{"formula": "Ca4RuGa", "sg": "C2/c", "xc": "DFT-r2SCAN", "plasma frequency [eV]": 2.51, "rms Fermi velocity [×10⁵ m/s]": 4.32, "resistivity times mean free path [×10⁻¹⁶ Ω m²]": 36.7, "lowest plasma frequency [eV]": 1.43, "highest plasma frequency [eV]": 3.79, "resistivity times mean free path along best axis [×10⁻¹⁶ Ω m²]": 17.5}
{"formula": "BiZr", "sg": "#129", "xc": "r2SCAN+rVV10", "plasma frequency [eV]": 4.53, "rms Fermi velocity [×10⁵ m/s]": 6.11, "resistivity times mean free path [×10⁻¹⁶ Ω m²]": 15.5, "lowest plasma frequency [eV]": 2.61, "highest plasma frequency [eV]": 5.23, "resistivity times mean free path along best axis [×10⁻¹⁶ Ω m²]": 11.9}
{"formula": "PtTe2", "sg": "#166", "xc": "r2SCAN+rVV10", "plasma frequency [eV]": 2.69, "rms Fermi velocity [×10⁵ m/s]": 5.64, "resistivity times mean free path [×10⁻¹⁶ Ω m²]": 39.1, "lowest plasma frequency [eV]": 2.64, "highest plasma frequency [eV]": 2.72, "resistivity times mean free path along best axis [×10⁻¹⁶ Ω m²]": 37.8, "experiment": "PtTe2 (P-3m1): plasma energy 3.43 eV (in the basal plane, at 10 K, from infrared reflectivity, on a single crystal)"}
{"formula": "Sr2Ag6ZnGa", "sg": "C2/m", "xc": "DFT-r2SCAN", "plasma frequency [eV]": 4.06, "rms Fermi velocity [×10⁵ m/s]": 5.97, "resistivity times mean free path [×10⁻¹⁶ Ω m²]": 19.2, "lowest plasma frequency [eV]": 3.45, "highest plasma frequency [eV]": 4.98, "resistivity times mean free path along best axis [×10⁻¹⁶ Ω m²]": 13.6}
{"formula": "RuFe4Sc", "sg": "#216", "xc": "DFT-r2SCAN", "plasma frequency [eV]": 2.80, "rms Fermi velocity [×10⁵ m/s]": 4.40, "resistivity times mean free path [×10⁻¹⁶ Ω m²]": 28.8, "spin polarisation of current [%]": 53}
{"formula": "LaRhZn2", "sg": "Cmcm", "xc": "DFT-r2SCAN", "plasma frequency [eV]": 4.02, "rms Fermi velocity [×10⁵ m/s]": 5.08, "resistivity times mean free path [×10⁻¹⁶ Ω m²]": 16.6, "lowest plasma frequency [eV]": 2.79, "highest plasma frequency [eV]": 4.80, "resistivity times mean free path along best axis [×10⁻¹⁶ Ω m²]": 11.5}
{"formula": "Pd20Ca3Si6", "sg": "#225", "xc": "DFT-r2SCAN", "plasma frequency [eV]": 3.11, "rms Fermi velocity [×10⁵ m/s]": 3.90, "resistivity times mean free path [×10⁻¹⁶ Ω m²]": 21.1}
{"formula": "SnLaS3", "sg": "#62", "xc": "DFT-r2SCAN", "plasma frequency [eV]": 2.08, "rms Fermi velocity [×10⁵ m/s]": 3.41, "resistivity times mean free path [×10⁻¹⁶ Ω m²]": 41.9, "lowest plasma frequency [eV]": 1.58, "highest plasma frequency [eV]": 2.33, "resistivity times mean free path along best axis [×10⁻¹⁶ Ω m²]": 33.7}
{"formula": "Nb2YBa3O9", "sg": "#164", "xc": "DFT-r2SCAN", "plasma frequency [eV]": 1.96, "rms Fermi velocity [×10⁵ m/s]": 3.71, "resistivity times mean free path [×10⁻¹⁶ Ω m²]": 48.2, "lowest plasma frequency [eV]": 0.71, "highest plasma frequency [eV]": 2.35, "resistivity times mean free path along best axis [×10⁻¹⁶ Ω m²]": 33.7}
{"formula": "La3Pd3Cu2", "sg": "Cmcm", "xc": "DFT-r2SCAN", "plasma frequency [eV]": 2.24, "rms Fermi velocity [×10⁵ m/s]": 2.86, "resistivity times mean free path [×10⁻¹⁶ Ω m²]": 31.0, "lowest plasma frequency [eV]": 1.79, "highest plasma frequency [eV]": 2.70, "resistivity times mean free path along best axis [×10⁻¹⁶ Ω m²]": 22.0}
{"formula": "ZnCu5", "sg": "#38", "xc": "DFT-r2SCAN", "plasma frequency [eV]": 8.01, "rms Fermi velocity [×10⁵ m/s]": 10.1, "resistivity times mean free path [×10⁻¹⁶ Ω m²]": 8.06, "lowest plasma frequency [eV]": 7.60, "highest plasma frequency [eV]": 8.57, "resistivity times mean free path along best axis [×10⁻¹⁶ Ω m²]": 7.48}
{"formula": "RhTa2Zr2", "sg": "#139", "xc": "DFT-r2SCAN", "plasma frequency [eV]": 4.43, "rms Fermi velocity [×10⁵ m/s]": 3.73, "resistivity times mean free path [×10⁻¹⁶ Ω m²]": 10.3, "lowest plasma frequency [eV]": 2.90, "highest plasma frequency [eV]": 5.03, "resistivity times mean free path along best axis [×10⁻¹⁶ Ω m²]": 8.21}
{"formula": "IrRuFeW", "sg": "#47", "xc": "DFT-r2SCAN", "plasma frequency [eV]": 4.08, "rms Fermi velocity [×10⁵ m/s]": 3.81, "resistivity times mean free path [×10⁻¹⁶ Ω m²]": 12.6, "lowest plasma frequency [eV]": 3.64, "highest plasma frequency [eV]": 4.34, "resistivity times mean free path along best axis [×10⁻¹⁶ Ω m²]": 10.9}
{"formula": "Zn2Ga5Al5", "sg": "C2/m", "xc": "DFT-r2SCAN", "plasma frequency [eV]": 8.37, "rms Fermi velocity [×10⁵ m/s]": 11.6, "resistivity times mean free path [×10⁻¹⁶ Ω m²]": 8.78, "lowest plasma frequency [eV]": 7.30, "highest plasma frequency [eV]": 9.33, "resistivity times mean free path along best axis [×10⁻¹⁶ Ω m²]": 7.54}
{"formula": "ordered BaZn2Sn0.5Ge1.5", "sg": "#115", "xc": "DFT-r2SCAN", "plasma frequency [eV]": 4.68, "rms Fermi velocity [×10⁵ m/s]": 10.2, "resistivity times mean free path [×10⁻¹⁶ Ω m²]": 24.8, "lowest plasma frequency [eV]": 1.27, "highest plasma frequency [eV]": 5.66, "resistivity times mean free path along best axis [×10⁻¹⁶ Ω m²]": 17.3}
{"formula": "ZnAuLa", "sg": "#187", "xc": "DFT-r2SCAN", "plasma frequency [eV]": 4.65, "rms Fermi velocity [×10⁵ m/s]": 4.88, "resistivity times mean free path [×10⁻¹⁶ Ω m²]": 13.0, "lowest plasma frequency [eV]": 3.94, "highest plasma frequency [eV]": 4.97, "resistivity times mean free path along best axis [×10⁻¹⁶ Ω m²]": 12.0}
{"formula": "Pt2RhMg3", "sg": "#123", "xc": "DFT-r2SCAN", "plasma frequency [eV]": 5.07, "rms Fermi velocity [×10⁵ m/s]": 7.44, "resistivity times mean free path [×10⁻¹⁶ Ω m²]": 16.2, "lowest plasma frequency [eV]": 5.01, "highest plasma frequency [eV]": 5.19, "resistivity times mean free path along best axis [×10⁻¹⁶ Ω m²]": 15.1}
{"formula": "Zn3CuMg2", "sg": "#166", "xc": "DFT-r2SCAN", "plasma frequency [eV]": 6.53, "rms Fermi velocity [×10⁵ m/s]": 10.4, "resistivity times mean free path [×10⁻¹⁶ Ω m²]": 12.6, "lowest plasma frequency [eV]": 6.40, "highest plasma frequency [eV]": 6.60, "resistivity times mean free path along best axis [×10⁻¹⁶ Ω m²]": 12.4}
{"formula": "Au4Mg2LaCa", "sg": "#166", "xc": "DFT-r2SCAN", "plasma frequency [eV]": 4.65, "rms Fermi velocity [×10⁵ m/s]": 6.09, "resistivity times mean free path [×10⁻¹⁶ Ω m²]": 15.1, "lowest plasma frequency [eV]": 3.54, "highest plasma frequency [eV]": 5.11, "resistivity times mean free path along best axis [×10⁻¹⁶ Ω m²]": 12.9}
{"formula": "Al4In2La3", "sg": "#12", "xc": "DFT-r2SCAN", "plasma frequency [eV]": 3.35, "rms Fermi velocity [×10⁵ m/s]": 4.81, "resistivity times mean free path [×10⁻¹⁶ Ω m²]": 22.3, "lowest plasma frequency [eV]": 2.74, "highest plasma frequency [eV]": 3.61, "resistivity times mean free path along best axis [×10⁻¹⁶ Ω m²]": 18.8}
{"formula": "CrBiS2", "sg": "#11", "xc": "r2SCAN+rVV10", "plasma frequency [eV]": 4.84, "rms Fermi velocity [×10⁵ m/s]": 12.3, "resistivity times mean free path [×10⁻¹⁶ Ω m²]": 26.1, "lowest plasma frequency [eV]": 0.98, "highest plasma frequency [eV]": 5.99, "resistivity times mean free path along best axis [×10⁻¹⁶ Ω m²]": 16.8}
{"formula": "Hf4PdGa3", "sg": "Pmm2", "xc": "DFT-r2SCAN", "plasma frequency [eV]": 3.27, "rms Fermi velocity [×10⁵ m/s]": 3.65, "resistivity times mean free path [×10⁻¹⁶ Ω m²]": 18.0, "lowest plasma frequency [eV]": 2.05, "highest plasma frequency [eV]": 4.05, "resistivity times mean free path along best axis [×10⁻¹⁶ Ω m²]": 12.1}
{"formula": "ZrCe2Cs3S6", "sg": "#12", "xc": "r2SCAN+rVV10", "plasma frequency [eV]": 1.36, "rms Fermi velocity [×10⁵ m/s]": 2.06, "resistivity times mean free path [×10⁻¹⁶ Ω m²]": 59.3, "lowest plasma frequency [eV]": 1.21, "highest plasma frequency [eV]": 1.48, "resistivity times mean free path along best axis [×10⁻¹⁶ Ω m²]": 51.4}
{"formula": "GaPd6Sr2Ge", "sg": "#12", "xc": "DFT-r2SCAN", "plasma frequency [eV]": 3.40, "rms Fermi velocity [×10⁵ m/s]": 5.44, "resistivity times mean free path [×10⁻¹⁶ Ω m²]": 24.9, "lowest plasma frequency [eV]": 3.02, "highest plasma frequency [eV]": 3.83, "resistivity times mean free path along best axis [×10⁻¹⁶ Ω m²]": 20.2}